Within r2SCAN+rVV10, trigonal Zn11Mg3O14 (P3) is found to have a shear modulus of 42 GPa and a tensile modulus of 115 GPa.
Within r2SCAN, orthorhombic HfCs2Te3 (Cmcm) is found to have a magnetic moment per atom of 0.0 μB per atom.
trigonal Cu8MgSc3 (P3m1) was studied in r2SCAN, where its mass density equals 6.36 g/cm3, its decomposition energy ΔEd (compound minus competing phases) equals 8 meV per atom, its cohesive energy (E_coh) equals 3.97 eV atom⁻¹ and its density of states at the Fermi level equals 0.56 per eV per atom.
Mg substituting for Li in tetragonal AlLiGeSiN4 (I-4) was studied in the study of a defect in HSE06 (with r2SCAN's lattice and size correction), where its defect acceptor ionization energy EA − EV calculated with HSE06 equals 4.83 eV.
Within r2SCAN, rhombohedral In3Ta6C4 (R-3m) is found to have an atomic volume of 15 A^3/atom.
rhombohedral Pt2CsSe3 (R-3m) was studied in r2SCAN, where its mass density equals 7.29 g/cm3, its decomposition energy ΔEd (compound minus competing phases) equals -41 meV per atom and its cohesive energy (E_coh) equals 4.05 eV atom⁻¹.
A-type neodymia was studied in r2SCAN0, where its atomic volume equals 15 A^3/atom. When Nd2O3 (P321) is measured, the volume is 15.35 Å³/atom (diffraction).
Within BEEF-vdW, on RPBE's structures, the cubic WScC2(100) surface (Fd-3m) is found to have a ΔE_ads of H* (DFT, BEEF-vdW) of -0.41 eV.
cubic ZnFe2V (Fm-3m) was studied in r2SCAN, where its E_form equals 0.0 eV atom⁻¹.
PtW2N3 (P-6m2) was studied in r2SCAN, where its calculated energy gap equals 0.0 eV.
rhombohedral DyCsTe2 (R-3m) was studied in HSE06 (remark: 4f levels left out), where its calculated direct band gap equals 2.79 eV and its calculated fundamental gap including spin–orbit effects equals 1.68 eV.
tetragonal AcOI (actinium oxyiodide) (P4/nmm) was studied in r2SCAN+rVV10, where its atomic volume equals 28 A^3/atom.
Within r2SCAN, the H interstitial in cubic InAuPdHf (F-43m) is found to have a single-atom hydrogen binding energy in the host of -0.66 eV, a V(host + one H atom) − V(host) of 3.6 Å³ and a ΔM_tot of the cell on adding one H atom of 0.00 Bohr magnetons.
tetragonal PtRuCsGe2 (I-4m2) was studied in revTPSS, where its calculated energy gap equals 0.0 eV.
Within r2SCAN, tetragonal ThZn8Cu16Ge7S32 (P-42m) is found to have a mass density of 4.54 g/cm3, a decomposition energy ΔEd (compound minus competing phases) of 38 meV per atom and a cohesive energy (E_coh) of 3.76 eV atom⁻¹.
Within r2SCAN+rVV10, trigonal ScGeSe3 (P-31m) is found to have a calculated energy gap of 1.2 eV.
Within r2SCAN, trigonal Mg3Ba3Li2K4H18 (P-3m1) is found to have a magnetic moment per atom of 0.0 μB per atom.
Within HSE06, wolframite indium tantalate is found to have a calculated direct band gap of 5.53 eV, a calculated fundamental gap including spin–orbit effects of 5.33 eV, a mass density of 8.25 g/cm3 and a decomposition energy ΔEd (compound minus competing phases) of -54 meV per atom.
Within r2SCAN, the trigonal Al2BeCo3(11-20) surface (P-3m1) (no spin) is found to have a specific surface energy of 2.7 J/m^2.
Within PBEsol, triclinic HgPt6Ni2BaSi8 (P1) is found to have a K0 of 135 GPa.
Cu5AuGa2Al4O12 (P2/m) was studied in DD-r2SCANH with spin-orbit coupling, where its calculated energy gap equals 3.3 eV.
Within r2SCAN, the monoclinic Pd5B2(100) surface (C2/c) (remark: on (100), C next to Pd, O to B) is found to have a CO2 dissociation barrier relative to the adsorbed molecule at the r2SCAN level of 0.15 eV.
Within RPBE, the trigonal Zr8O2N(0001) surface (P-3m1) is found to have an Ead of H using RPBE of -0.98 eV.
Within r2SCAN, the tetragonal In2BeS4(121) surface (I-4) (remark: may be polar) is found to have a specific surface energy of 0.6 J/m^2.